Computed values

hexagonal perovskite Ba₅Nb₄O₁₅ by HSEsol → V/N 13.9 Å³/atom [experimental value: volume 14.28 Å³/atom (298 K, diffraction)]
HfSnO4 in Cmmm by r²SCANh → V/N 12.3 Å³/atom
AgZn₂AlS₄ in I4̄ by DFT-r2SCAN → V/N 20.4 Å³/atom
BaPbCl2F2 in P4/nmm by r²SCAN+rVV10 → V/N 21.4 Å³/atom
La₂NiZn in Amm2 by DFT-r2SCAN → V/N 25.6 Å³/atom
Bi₂OTe₂ in P4/nmm by vdW-DF-cx → V/N 27.8 Å³/atom
Al2GeSe in I-42d by DFT-r2SCAN → V/N 23.6 Å³/atom
ZnIn₂SnO₆ in R3 by r²SCAN+rVV10 → V/N 11.9 Å³/atom
Ti₃Ta₂B₆ in Cmmm by DFT-r2SCAN → V/N 10.2 Å³/atom
SrCaPb in Pnma by optB86b-vdW → V/N 34.9 Å³/atom [experimental value: volume 35.84 Å³/atom (diffraction)]
Ca2Si3O8 in C2/m by r²SCAN+rVV10 → V/N 10.3 Å³/atom
Sc₄Se₃S in Pm3̄m by DFT-r2SCAN → V/N 19.7 Å³/atom